With r2SCAN meta-GGA, we obtain for Mo5Mn5Si6 [Amm2] a V/N of 13.2 A^3/atom.
In experiments on HfGa2 (I41/amd), the volume is 17.36 Å³/atom (diffraction). Calculations on HfGa2 [No. 74] with r2SCAN meta-GGA yield a V/N of 17.0 A^3/atom.